LiMn5Au3 (C2) | DFT-r2SCAN | site magnetic moment (max.): 4.01 Bohr magnetons | volume magnetization μ_0M: 0.00 T | magnitude of the spin polarisation P at the Fermi energy: 0.0 % | FM stabilisation energy against the most favourable competing order: -318 meV per magnetic atom
VPdAs (P4/nmm) | DFT-r2SCAN | site magnetic moment (max.): 1.85 Bohr magnetons | volume magnetization μ_0M: 0.50 T | magnitude of the spin polarisation P at the Fermi energy: 89 % | FM stabilisation energy against the most favourable competing order: 21 meV per magnetic atom
ordered Cs0.5Rb0.5CrCl3 (P4/mmm) | r²SCAN+rVV10 | site magnetic moment (max.): 3.54 Bohr magnetons | volume magnetization μ_0M: 0.38 T | magnitude of the spin polarisation P at the Fermi energy: 100 % | FM stabilisation energy against the most favourable competing order: 48 meV per magnetic atom
Cr3MoS6 (R-3) | DFT-r2SCAN | site magnetic moment (max.): 2.75 Bohr magnetons | volume magnetization μ_0M: 0.00 T | FM stabilisation energy against the most favourable competing order: -33 meV per magnetic atom
LiV2H6 (I4/mmm) | DFT-r2SCAN | site magnetic moment (max.): 1.16 Bohr magnetons | volume magnetization μ_0M: 0.00 T | magnitude of the spin polarisation P at the Fermi energy: 0.0 % | FM stabilisation energy against the most favourable competing order: -114 meV per magnetic atom
Cr2BeB6 (P6/mmm) | DFT-r2SCAN | site magnetic moment (max.): 1.86 Bohr magnetons | volume magnetization μ_0M: 0.64 T | magnitude of the spin polarisation P at the Fermi energy: 6 % | FM stabilisation energy against the most favourable competing order: 19 meV per magnetic atom
Ni6RhO8 (Fm-3m) | r²SCAN+U | site magnetic moment (max.): 1.67 Bohr magnetons | volume magnetization μ_0M: 0.08 T | magnitude of the spin polarisation P at the Fermi energy: 100 % | FM stabilisation energy against the most favourable competing order: -69 meV per magnetic atom
CoNi2Pt (P4/mmm) | DFT-r2SCAN | site magnetic moment (max.): 2.11 Bohr magnetons | volume magnetization μ_0M: 0.98 T | magnitude of the spin polarisation P at the Fermi energy: 65 % | FM stabilisation energy against the most favourable competing order: 80.3 meV per magnetic atom
CeHg2 (P6/mmm) | DFT-r2SCAN | site magnetic moment (max.): 1.24 Bohr magnetons
U2O3 (P-3m1) | r²SCAN+U | site magnetic moment (max.): 2.20 Bohr magnetons | volume magnetization μ_0M: 0.00 T | FM stabilisation energy against the most favourable competing order: -56 meV per magnetic atom
WFe3Co2Al4 (P4/nmm) | DFT-r2SCAN | site magnetic moment (max.): 0.51 Bohr magnetons | volume magnetization μ_0M: 0.00 T | magnitude of the spin polarisation P at the Fermi energy: 0.0 % | FM stabilisation energy against the most favourable competing order: -14.3 meV per magnetic atom
Eu2GeS4 (Ama2) | DFT-PBE | site magnetic moment (max.): 6.77 Bohr magnetons | volume magnetization μ_0M: 0.93 T | FM stabilisation energy against the most favourable competing order: 1.5 meV per magnetic atom
CuFe2VS4 (P-42m) | DFT-r2SCAN | site magnetic moment (max.): 2.88 Bohr magnetons | volume magnetization μ_0M: 0.00 T | FM stabilisation energy against the most favourable competing order: -38 meV per magnetic atom
LiCoMnO4 (Imma) | r²SCAN+U | site magnetic moment (max.): 2.66 Bohr magnetons | volume magnetization μ_0M: 0.00 T | FM stabilisation energy against the most favourable competing order: -1 meV per magnetic atom
vacancy-ordered double perovskite Cs2WCl6 | r²SCAN+U+rVV10 | site magnetic moment (max.): 1.27 Bohr magnetons | volume magnetization μ_0M: 0.00 T | FM stabilisation energy against the most favourable competing order: -1 meV per magnetic atom
CrTiF6 (P4/mmm) | r²SCAN+U (remark: the magnetic order is undecided) | site magnetic moment (max.): 2.54 Bohr magnetons | volume magnetization μ_0M: 0.40 T | magnitude of the spin polarisation P at the Fermi energy: 100 % | FM stabilisation energy against the most favourable competing order: 1 meV per magnetic atom
Li3Cr2O5 (P1) | r²SCAN+U | site magnetic moment (max.): 2.36 Bohr magnetons | volume magnetization μ_0M: 0.00 T | FM stabilisation energy against the most favourable competing order: -6 meV per magnetic atom
Li3Cr4O8 (R-3m) | r²SCAN+U | site magnetic moment (max.): 2.39 Bohr magnetons | volume magnetization μ_0M: 0.00 T | FM stabilisation energy against the most favourable competing order: -11 meV per magnetic atom
CaMnAsF (P4/nmm) | DFT-r2SCAN | site magnetic moment (max.): 3.83 Bohr magnetons | volume magnetization μ_0M: 0.00 T
orthorhombic LiCuVO4 | r²SCAN+U | site magnetic moment (max.): 0.67 Bohr magnetons | volume magnetization μ_0M: 0.00 T | FM stabilisation energy against the most favourable competing order: -3 meV per magnetic atom [measured: ordered moment 0.31 μB (orthorhombically distorted inverse spinel, single crystal, for Cu, elastic neutron diffraction), saturation moment per atom 0.1643 μB (single crystal, in a saturating field, along c, 1.3 K, pulsed-field magnetisation)]
CsMn2FeSe4 (P2) | DFT-r2SCAN (remark: the magnetic order is undecided) | site magnetic moment (max.): 4.09 Bohr magnetons | volume magnetization μ_0M: 0.22 T
Ag2FeO2 (P-3m1) | DFT-r2SCAN | site magnetic moment (max.): 3.74 Bohr magnetons | volume magnetization μ_0M: 0.00 T | magnitude of the spin polarisation P at the Fermi energy: 0.0 % | FM stabilisation energy against the most favourable competing order: -46 meV per magnetic atom
LiMgVF7 (C2) | PBE+U (remark: the magnetic order is undecided) | site magnetic moment (max.): 0.77 Bohr magnetons | volume magnetization μ_0M: 0.10 T | FM stabilisation energy against the most favourable competing order: 0.0 meV per magnetic atom
FeIn3O6 (P-6m2) | r²SCAN+U | site magnetic moment (max.): 3.89 Bohr magnetons | volume magnetization μ_0M: 0.00 T | FM stabilisation energy against the most favourable competing order: -155 meV per magnetic atom